With r2SCAN+rVV10, we obtain for monoclinic Cu$_2$In$_2$Te$_3$S (#5) a lattice thermal conductivity along a at 300 K by the Boltzmann equation in r2SCAN of 5.81 W/(m K), a lattice thermal conductivity along b at 300 K by the Boltzmann equation in r2SCAN of 5.40 W/(m K), a lattice thermal conductivity along c at 300 K by the Boltzmann equation in r2SCAN of 5.65 W/(m K), a free path beyond which half of the heat is carried at 300 K by the Boltzmann equation in r2SCAN of 121.5 nm, a mean lattice thermal conductivity with one isotope of each element at 300 K by the Boltzmann equation in r2SCAN of 5.67 W/(m K) and a share of the heat-carrying phonons' scattering that is by four-phonon collisions at 300 K by the Boltzmann equation in r2SCAN of 15.5 %.
Calculations on La3GaTe2 (Fddd) with r2SCAN (remark: without scattering by electrons; metallic, and in good metals electrons carry most of the heat; the lattice part leaves out scattering by electrons, so may be too high) yield a lattice thermal conductivity along a at 300 K by the Boltzmann equation in r2SCAN of 8.78 W/(m K), a lattice thermal conductivity along b at 300 K by the Boltzmann equation in r2SCAN of 9.20 W/(m K), a lattice thermal conductivity along c at 300 K by the Boltzmann equation in r2SCAN of 7.47 W/(m K), a mean lattice thermal conductivity with one isotope of each element at 300 K by the Boltzmann equation in r2SCAN of 8.61 W/(m K) and a lattice thermal conductivity in its best direction at 300 K by the Boltzmann equation in r2SCAN of 9.20 W/(m K).
With r2SCAN, we obtain for CsTe4 (P21/c) a lattice thermal conductivity along a at 300 K by the Boltzmann equation in r2SCAN of 0.31 W/(m K), a lattice thermal conductivity along b at 300 K by the Boltzmann equation in r2SCAN of 0.36 W/(m K), a lattice thermal conductivity along c at 300 K by the Boltzmann equation in r2SCAN of 0.28 W/(m K), a free path beyond which half of the heat is carried at 300 K by the Boltzmann equation in r2SCAN of 9.9 nm, a mean lattice thermal conductivity with one isotope of each element at 300 K by the Boltzmann equation in r2SCAN of 0.32 W/(m K) and a share of the heat-carrying phonons' scattering that is by four-phonon collisions at 300 K by the Boltzmann equation in r2SCAN of 10.4 %.
Experiment gives Cu2ZnGeTe4 (I-4) a thermal conductivity of 3.8 W/(m K) (295 K, less the electrons' part, lattice part). Calculations on tetragonal Cu$_2$ZnGeTe$_4$ (#82) with r2SCAN+rVV10 (remark: without scattering by electrons) yield a lattice thermal conductivity along a at 300 K by the Boltzmann equation in r2SCAN of 10.65 W/(m K), a lattice thermal conductivity along b at 300 K by the Boltzmann equation in r2SCAN of 10.65 W/(m K), a lattice thermal conductivity along c at 300 K by the Boltzmann equation in r2SCAN of 9.98 W/(m K), a mean lattice thermal conductivity with one isotope of each element at 300 K by the Boltzmann equation in r2SCAN of 10.68 W/(m K) and a lattice thermal conductivity in its best direction at 300 K by the Boltzmann equation in r2SCAN of 10.65 W/(m K).
With r2SCAN, we obtain for DyNiBi (F-43m) a lattice thermal conductivity along a at 300 K by the Boltzmann equation in r2SCAN of 10.48 W/(m K), a lattice thermal conductivity along b at 300 K by the Boltzmann equation in r2SCAN of 10.48 W/(m K), a lattice thermal conductivity along c at 300 K by the Boltzmann equation in r2SCAN of 10.48 W/(m K), a free path beyond which half of the heat is carried at 300 K by the Boltzmann equation in r2SCAN of 32.7 nm, a mean lattice thermal conductivity with one isotope of each element at 300 K by the Boltzmann equation in r2SCAN of 10.58 W/(m K) and a share of the heat-carrying phonons' scattering that is by four-phonon collisions at 300 K by the Boltzmann equation in r2SCAN of 7.2 %.
With r2SCAN, we obtain for skutterudite Sn3Ir2S3 (R-3) a lattice thermal conductivity along a at 300 K by the Boltzmann equation in r2SCAN of 9.32 W/(m K), a lattice thermal conductivity along b at 300 K by the Boltzmann equation in r2SCAN of 9.32 W/(m K), a lattice thermal conductivity along c at 300 K by the Boltzmann equation in r2SCAN of 11.19 W/(m K), a free path beyond which half of the heat is carried at 300 K by the Boltzmann equation in r2SCAN of 239.7 nm, a mean lattice thermal conductivity with one isotope of each element at 300 K by the Boltzmann equation in r2SCAN of 10.07 W/(m K) and a share of the heat-carrying phonons' scattering that is by four-phonon collisions at 300 K by the Boltzmann equation in r2SCAN of 2.8 %.
With r2SCAN, we obtain for trigonal RbGeIO$_6$ (#149) a lattice thermal conductivity along a at 300 K by the Boltzmann equation in r2SCAN of 8.60 W/(m K), a lattice thermal conductivity along b at 300 K by the Boltzmann equation in r2SCAN of 8.60 W/(m K), a lattice thermal conductivity along c at 300 K by the Boltzmann equation in r2SCAN of 1.41 W/(m K), a free path beyond which half of the heat is carried at 300 K by the Boltzmann equation in r2SCAN of 18.3 nm, a mean lattice thermal conductivity with one isotope of each element at 300 K by the Boltzmann equation in r2SCAN of 6.29 W/(m K) and a share of the heat-carrying phonons' scattering that is by four-phonon collisions at 300 K by the Boltzmann equation in r2SCAN of 10.7 %.
Calculations on triclinic AgZn$_3$InS$_5$ (#1) with r2SCAN yield a lattice thermal conductivity along a at 300 K by the Boltzmann equation in r2SCAN of 4.23 W/(m K), a lattice thermal conductivity along b at 300 K by the Boltzmann equation in r2SCAN of 3.68 W/(m K), a lattice thermal conductivity along c at 300 K by the Boltzmann equation in r2SCAN of 3.55 W/(m K), a free path beyond which half of the heat is carried at 300 K by the Boltzmann equation in r2SCAN of 189.5 nm, a mean lattice thermal conductivity with one isotope of each element at 300 K by the Boltzmann equation in r2SCAN of 3.85 W/(m K) and a share of the heat-carrying phonons' scattering that is by four-phonon collisions at 300 K by the Boltzmann equation in r2SCAN of 21.4 %.
Calculations on tetragonal AgMg$_2$GaTe$_4$ (#121) with r2SCAN yield a lattice thermal conductivity along a at 300 K by the Boltzmann equation in r2SCAN of 2.75 W/(m K), a lattice thermal conductivity along b at 300 K by the Boltzmann equation in r2SCAN of 2.75 W/(m K), a lattice thermal conductivity along c at 300 K by the Boltzmann equation in r2SCAN of 2.73 W/(m K), a free path beyond which half of the heat is carried at 300 K by the Boltzmann equation in r2SCAN of 102.9 nm, a mean lattice thermal conductivity with one isotope of each element at 300 K by the Boltzmann equation in r2SCAN of 2.78 W/(m K) and a share of the heat-carrying phonons' scattering that is by four-phonon collisions at 300 K by the Boltzmann equation in r2SCAN of 22.0 %.
Calculations on α-Bi$_2$O$_3$ with r2SCAN+rVV10 yield a lattice thermal conductivity along a at 300 K by the Boltzmann equation in r2SCAN of 2.38 W/(m K), a lattice thermal conductivity along b at 300 K by the Boltzmann equation in r2SCAN of 1.70 W/(m K), a lattice thermal conductivity along c at 300 K by the Boltzmann equation in r2SCAN of 2.17 W/(m K), a free path beyond which half of the heat is carried at 300 K by the Boltzmann equation in r2SCAN of 17.6 nm, a mean lattice thermal conductivity with one isotope of each element at 300 K by the Boltzmann equation in r2SCAN of 2.13 W/(m K) and a share of the heat-carrying phonons' scattering that is by four-phonon collisions at 300 K by the Boltzmann equation in r2SCAN of 9.3 %.
Calculations on monoclinic CaGe$_4$O$_9$ (#5) with r2SCAN yield a lattice thermal conductivity along a at 300 K by the Boltzmann equation in r2SCAN of 4.16 W/(m K), a lattice thermal conductivity along b at 300 K by the Boltzmann equation in r2SCAN of 3.13 W/(m K), a lattice thermal conductivity along c at 300 K by the Boltzmann equation in r2SCAN of 7.76 W/(m K), a free path beyond which half of the heat is carried at 300 K by the Boltzmann equation in r2SCAN of 24.6 nm, a mean lattice thermal conductivity with one isotope of each element at 300 K by the Boltzmann equation in r2SCAN of 4.81 W/(m K) and a share of the heat-carrying phonons' scattering that is by four-phonon collisions at 300 K by the Boltzmann equation in r2SCAN of 5.0 %.
With r2SCAN, we obtain for ZnAlON (Pmc21) a lattice thermal conductivity along a at 300 K by the Boltzmann equation in r2SCAN of 28.95 W/(m K), a lattice thermal conductivity along b at 300 K by the Boltzmann equation in r2SCAN of 22.30 W/(m K), a lattice thermal conductivity along c at 300 K by the Boltzmann equation in r2SCAN of 26.29 W/(m K), a free path beyond which half of the heat is carried at 300 K by the Boltzmann equation in r2SCAN of 182.6 nm, a mean lattice thermal conductivity with one isotope of each element at 300 K by the Boltzmann equation in r2SCAN of 26.82 W/(m K) and a share of the heat-carrying phonons' scattering that is by four-phonon collisions at 300 K by the Boltzmann equation in r2SCAN of 8.3 %.
Calculations on Nd3ScO6 (R-3) with r2SCAN yield a lattice thermal conductivity along a at 300 K by the Boltzmann equation in r2SCAN of 8.69 W/(m K), a lattice thermal conductivity along b at 300 K by the Boltzmann equation in r2SCAN of 8.69 W/(m K), a lattice thermal conductivity along c at 300 K by the Boltzmann equation in r2SCAN of 7.59 W/(m K), a free path beyond which half of the heat is carried at 300 K by the Boltzmann equation in r2SCAN of 107.8 nm, a mean lattice thermal conductivity with one isotope of each element at 300 K by the Boltzmann equation in r2SCAN of 8.41 W/(m K) and a share of the heat-carrying phonons' scattering that is by four-phonon collisions at 300 K by the Boltzmann equation in r2SCAN of 2.4 %.
In the lab, CaZrO3 (Pnma) shows a thermal conductivity of 4.6 W/(m K) (commercial dielectric ceramic grade). With r2SCAN, we obtain for orthorhombic CaZrO3 (Pnma) a lattice thermal conductivity along a at 300 K by the Boltzmann equation in r2SCAN of 3.96 W/(m K), a lattice thermal conductivity along b at 300 K by the Boltzmann equation in r2SCAN of 4.65 W/(m K), a lattice thermal conductivity along c at 300 K by the Boltzmann equation in r2SCAN of 4.43 W/(m K), a free path beyond which half of the heat is carried at 300 K by the Boltzmann equation in r2SCAN of 24.0 nm, a mean lattice thermal conductivity with one isotope of each element at 300 K by the Boltzmann equation in r2SCAN of 4.38 W/(m K) and a share of the heat-carrying phonons' scattering that is by four-phonon collisions at 300 K by the Boltzmann equation in r2SCAN of 15.0 %.
Calculations on tetragonal Y$_2$Sc$_2$Ga$_2$O (#139) with r2SCAN (remark: without scattering by electrons; metallic, and in good metals electrons carry most of the heat; the lattice part leaves out scattering by electrons, so may be too high) yield a lattice thermal conductivity along a at 300 K by the Boltzmann equation in r2SCAN of 10.79 W/(m K), a lattice thermal conductivity along b at 300 K by the Boltzmann equation in r2SCAN of 10.79 W/(m K), a lattice thermal conductivity along c at 300 K by the Boltzmann equation in r2SCAN of 3.91 W/(m K), a mean lattice thermal conductivity with one isotope of each element at 300 K by the Boltzmann equation in r2SCAN of 8.57 W/(m K) and a lattice thermal conductivity in its best direction at 300 K by the Boltzmann equation in r2SCAN of 10.79 W/(m K).
Calculations on AlSiO3 (P-31m) with r2SCAN yield a lattice thermal conductivity along a at 300 K by the Boltzmann equation in r2SCAN of 68.52 W/(m K), a lattice thermal conductivity along b at 300 K by the Boltzmann equation in r2SCAN of 68.52 W/(m K), a lattice thermal conductivity along c at 300 K by the Boltzmann equation in r2SCAN of 45.59 W/(m K), a free path beyond which half of the heat is carried at 300 K by the Boltzmann equation in r2SCAN of 139.5 nm, a mean lattice thermal conductivity with one isotope of each element at 300 K by the Boltzmann equation in r2SCAN of 61.22 W/(m K) and a share of the heat-carrying phonons' scattering that is by four-phonon collisions at 300 K by the Boltzmann equation in r2SCAN of 2.0 %.
Calculations on monoclinic Mg$_2$HfO$_4$ (#12) with r2SCAN yield a lattice thermal conductivity along a at 300 K by the Boltzmann equation in r2SCAN of 9.51 W/(m K), a lattice thermal conductivity along b at 300 K by the Boltzmann equation in r2SCAN of 17.31 W/(m K), a lattice thermal conductivity along c at 300 K by the Boltzmann equation in r2SCAN of 12.34 W/(m K), a free path beyond which half of the heat is carried at 300 K by the Boltzmann equation in r2SCAN of 108.9 nm, a mean lattice thermal conductivity with one isotope of each element at 300 K by the Boltzmann equation in r2SCAN of 13.55 W/(m K) and a share of the heat-carrying phonons' scattering that is by four-phonon collisions at 300 K by the Boltzmann equation in r2SCAN of 9.2 %.
With r2SCAN+rVV10, we obtain for PbS2 (P-3m1) a lattice thermal conductivity along a at 300 K by the Boltzmann equation in r2SCAN of 5.51 W/(m K), a lattice thermal conductivity along b at 300 K by the Boltzmann equation in r2SCAN of 5.51 W/(m K), a lattice thermal conductivity along c at 300 K by the Boltzmann equation in r2SCAN of 1.26 W/(m K), a free path beyond which half of the heat is carried at 300 K by the Boltzmann equation in r2SCAN of 22.8 nm, a mean lattice thermal conductivity with one isotope of each element at 300 K by the Boltzmann equation in r2SCAN of 4.10 W/(m K) and a share of the heat-carrying phonons' scattering that is by four-phonon collisions at 300 K by the Boltzmann equation in r2SCAN of 6.9 %.
Calculations on monoclinic Mg$_6$Se$_5$S (#12) with r2SCAN yield a lattice thermal conductivity along a at 300 K by the Boltzmann equation in r2SCAN of 5.30 W/(m K), a lattice thermal conductivity along b at 300 K by the Boltzmann equation in r2SCAN of 4.15 W/(m K), a lattice thermal conductivity along c at 300 K by the Boltzmann equation in r2SCAN of 5.11 W/(m K), a free path beyond which half of the heat is carried at 300 K by the Boltzmann equation in r2SCAN of 42.2 nm, a mean lattice thermal conductivity with one isotope of each element at 300 K by the Boltzmann equation in r2SCAN of 4.86 W/(m K) and a share of the heat-carrying phonons' scattering that is by four-phonon collisions at 300 K by the Boltzmann equation in r2SCAN of 10.8 %.
Calculations on tetragonal CuZn$_2$AlTe$_4$ (#121) with r2SCAN+rVV10 yield a lattice thermal conductivity along a at 300 K by the Boltzmann equation in r2SCAN of 12.61 W/(m K), a lattice thermal conductivity along b at 300 K by the Boltzmann equation in r2SCAN of 12.61 W/(m K), a lattice thermal conductivity along c at 300 K by the Boltzmann equation in r2SCAN of 12.29 W/(m K), a free path beyond which half of the heat is carried at 300 K by the Boltzmann equation in r2SCAN of 224.8 nm, a mean lattice thermal conductivity with one isotope of each element at 300 K by the Boltzmann equation in r2SCAN of 12.84 W/(m K) and a share of the heat-carrying phonons' scattering that is by four-phonon collisions at 300 K by the Boltzmann equation in r2SCAN of 16.6 %.
Calculations on Ba2ZnS3 (Pnma) with r2SCAN+rVV10 yield a lattice thermal conductivity along a at 300 K by the Boltzmann equation in r2SCAN of 2.17 W/(m K), a lattice thermal conductivity along b at 300 K by the Boltzmann equation in r2SCAN of 2.57 W/(m K), a lattice thermal conductivity along c at 300 K by the Boltzmann equation in r2SCAN of 1.90 W/(m K), a free path beyond which half of the heat is carried at 300 K by the Boltzmann equation in r2SCAN of 32.6 nm, a mean lattice thermal conductivity with one isotope of each element at 300 K by the Boltzmann equation in r2SCAN of 2.23 W/(m K) and a share of the heat-carrying phonons' scattering that is by four-phonon collisions at 300 K by the Boltzmann equation in r2SCAN of 4.2 %.
With r2SCAN, we obtain for rhombohedral In$_2$S$_3$ (#167) a lattice thermal conductivity along a at 300 K by the Boltzmann equation in r2SCAN of 3.51 W/(m K), a lattice thermal conductivity along b at 300 K by the Boltzmann equation in r2SCAN of 3.51 W/(m K), a lattice thermal conductivity along c at 300 K by the Boltzmann equation in r2SCAN of 4.41 W/(m K), a free path beyond which half of the heat is carried at 300 K by the Boltzmann equation in r2SCAN of 59.3 nm, a mean lattice thermal conductivity with one isotope of each element at 300 K by the Boltzmann equation in r2SCAN of 3.82 W/(m K) and a share of the heat-carrying phonons' scattering that is by four-phonon collisions at 300 K by the Boltzmann equation in r2SCAN of 8.0 %.
Calculations on orthorhombic MgSO$_4$ (#63) with r2SCAN yield a lattice thermal conductivity along a at 300 K by the Boltzmann equation in r2SCAN of 12.66 W/(m K), a lattice thermal conductivity along b at 300 K by the Boltzmann equation in r2SCAN of 7.89 W/(m K), a lattice thermal conductivity along c at 300 K by the Boltzmann equation in r2SCAN of 7.13 W/(m K), a free path beyond which half of the heat is carried at 300 K by the Boltzmann equation in r2SCAN of 18.9 nm, a mean lattice thermal conductivity with one isotope of each element at 300 K by the Boltzmann equation in r2SCAN of 9.36 W/(m K) and a share of the heat-carrying phonons' scattering that is by four-phonon collisions at 300 K by the Boltzmann equation in r2SCAN of 9.8 %.
With r2SCAN, we obtain for monoclinic PbTi$_2$O$_6$ (#12) a lattice thermal conductivity along a at 300 K by the Boltzmann equation in r2SCAN of 4.90 W/(m K), a lattice thermal conductivity along b at 300 K by the Boltzmann equation in r2SCAN of 7.16 W/(m K), a lattice thermal conductivity along c at 300 K by the Boltzmann equation in r2SCAN of 5.16 W/(m K), a free path beyond which half of the heat is carried at 300 K by the Boltzmann equation in r2SCAN of 21.9 nm, a mean lattice thermal conductivity with one isotope of each element at 300 K by the Boltzmann equation in r2SCAN of 5.72 W/(m K) and a share of the heat-carrying phonons' scattering that is by four-phonon collisions at 300 K by the Boltzmann equation in r2SCAN of 6.3 %.
With r2SCAN, we obtain for scheelite HfGeO$_4$ a lattice thermal conductivity along a at 300 K by the Boltzmann equation in r2SCAN of 13.83 W/(m K), a lattice thermal conductivity along b at 300 K by the Boltzmann equation in r2SCAN of 13.83 W/(m K), a lattice thermal conductivity along c at 300 K by the Boltzmann equation in r2SCAN of 9.72 W/(m K), a free path beyond which half of the heat is carried at 300 K by the Boltzmann equation in r2SCAN of 57.1 nm, a mean lattice thermal conductivity with one isotope of each element at 300 K by the Boltzmann equation in r2SCAN of 12.59 W/(m K) and a share of the heat-carrying phonons' scattering that is by four-phonon collisions at 300 K by the Boltzmann equation in r2SCAN of 1.9 %.
In the lab, BaWO4 (I41/a) shows a thermal conductivity of 2.32 W/(m K) (in the basal plane, at 323 K, by the laser flash method, on a single crystal) and a thermal conductivity of 2.256 W/(m K) (single crystal, along c, 323.15 K, laser flash diffusivity with measured specific heat and density). Calculations on tetragonal BaWO$_4$ with r2SCAN yield a lattice thermal conductivity along a at 300 K by the Boltzmann equation in r2SCAN of 2.64 W/(m K), a lattice thermal conductivity along b at 300 K by the Boltzmann equation in r2SCAN of 2.64 W/(m K), a lattice thermal conductivity along c at 300 K by the Boltzmann equation in r2SCAN of 2.23 W/(m K), a free path beyond which half of the heat is carried at 300 K by the Boltzmann equation in r2SCAN of 20.4 nm, a mean lattice thermal conductivity with one isotope of each element at 300 K by the Boltzmann equation in r2SCAN of 2.51 W/(m K) and a share of the heat-carrying phonons' scattering that is by four-phonon collisions at 300 K by the Boltzmann equation in r2SCAN of 9.4 %.
In experiments on CaF2 (Fm-3m), the thermal conductivity is 9.7 W/(m K) (295 K, two-strip method) and the thermal conductivity is 10 W/(m K) (300 K). Calculations on fluorite CaF$_2$ with r2SCAN yield a lattice thermal conductivity along a at 300 K by the Boltzmann equation in r2SCAN of 10.93 W/(m K), a lattice thermal conductivity along b at 300 K by the Boltzmann equation in r2SCAN of 10.93 W/(m K), a lattice thermal conductivity along c at 300 K by the Boltzmann equation in r2SCAN of 10.93 W/(m K), a free path beyond which half of the heat is carried at 300 K by the Boltzmann equation in r2SCAN of 9.1 nm, a mean lattice thermal conductivity with one isotope of each element at 300 K by the Boltzmann equation in r2SCAN of 10.99 W/(m K) and a share of the heat-carrying phonons' scattering that is by four-phonon collisions at 300 K by the Boltzmann equation in r2SCAN of 12.2 %.
With r2SCAN+rVV10, we obtain for orthorhombic BaHfS$_3$ (#62) a lattice thermal conductivity along a at 300 K by the Boltzmann equation in r2SCAN of 1.94 W/(m K), a lattice thermal conductivity along b at 300 K by the Boltzmann equation in r2SCAN of 1.95 W/(m K), a lattice thermal conductivity along c at 300 K by the Boltzmann equation in r2SCAN of 1.72 W/(m K), a free path beyond which half of the heat is carried at 300 K by the Boltzmann equation in r2SCAN of 8.1 nm, a mean lattice thermal conductivity with one isotope of each element at 300 K by the Boltzmann equation in r2SCAN of 1.89 W/(m K) and a share of the heat-carrying phonons' scattering that is by four-phonon collisions at 300 K by the Boltzmann equation in r2SCAN of 8.5 %.
Calculations on MgAl2Te4 (I-4) with r2SCAN+rVV10 yield a lattice thermal conductivity along a at 300 K by the Boltzmann equation in r2SCAN of 4.62 W/(m K), a lattice thermal conductivity along b at 300 K by the Boltzmann equation in r2SCAN of 4.62 W/(m K), a lattice thermal conductivity along c at 300 K by the Boltzmann equation in r2SCAN of 6.05 W/(m K), a free path beyond which half of the heat is carried at 300 K by the Boltzmann equation in r2SCAN of 72.9 nm, a mean lattice thermal conductivity with one isotope of each element at 300 K by the Boltzmann equation in r2SCAN of 5.26 W/(m K) and a share of the heat-carrying phonons' scattering that is by four-phonon collisions at 300 K by the Boltzmann equation in r2SCAN of 8.8 %.
Calculations on orthorhombic Ac$_3$BiO$_7$ (#63) with r2SCAN yield a lattice thermal conductivity along a at 300 K by the Boltzmann equation in r2SCAN of 1.87 W/(m K), a lattice thermal conductivity along b at 300 K by the Boltzmann equation in r2SCAN of 2.70 W/(m K), a lattice thermal conductivity along c at 300 K by the Boltzmann equation in r2SCAN of 3.71 W/(m K), a free path beyond which half of the heat is carried at 300 K by the Boltzmann equation in r2SCAN of 45.5 nm, a mean lattice thermal conductivity with one isotope of each element at 300 K by the Boltzmann equation in r2SCAN of 2.76 W/(m K) and a share of the heat-carrying phonons' scattering that is by four-phonon collisions at 300 K by the Boltzmann equation in r2SCAN of 19.9 %.
Calculations on LiGaPo2 (I-42d) with r2SCAN+rVV10 yield a lattice thermal conductivity along a at 300 K by the Boltzmann equation in r2SCAN of 1.86 W/(m K), a lattice thermal conductivity along b at 300 K by the Boltzmann equation in r2SCAN of 1.86 W/(m K), a lattice thermal conductivity along c at 300 K by the Boltzmann equation in r2SCAN of 2.10 W/(m K), a free path beyond which half of the heat is carried at 300 K by the Boltzmann equation in r2SCAN of 26.6 nm, a mean lattice thermal conductivity with one isotope of each element at 300 K by the Boltzmann equation in r2SCAN of 1.95 W/(m K) and a share of the heat-carrying phonons' scattering that is by four-phonon collisions at 300 K by the Boltzmann equation in r2SCAN of 22.8 %.
With r2SCAN+rVV10, we obtain for orthorhombic Sr$_3$GaP$_3$ (#64) a lattice thermal conductivity along a at 300 K by the Boltzmann equation in r2SCAN of 2.29 W/(m K), a lattice thermal conductivity along b at 300 K by the Boltzmann equation in r2SCAN of 2.59 W/(m K), a lattice thermal conductivity along c at 300 K by the Boltzmann equation in r2SCAN of 2.81 W/(m K), a free path beyond which half of the heat is carried at 300 K by the Boltzmann equation in r2SCAN of 56.0 nm, a mean lattice thermal conductivity with one isotope of each element at 300 K by the Boltzmann equation in r2SCAN of 2.57 W/(m K) and a share of the heat-carrying phonons' scattering that is by four-phonon collisions at 300 K by the Boltzmann equation in r2SCAN of 5.6 %.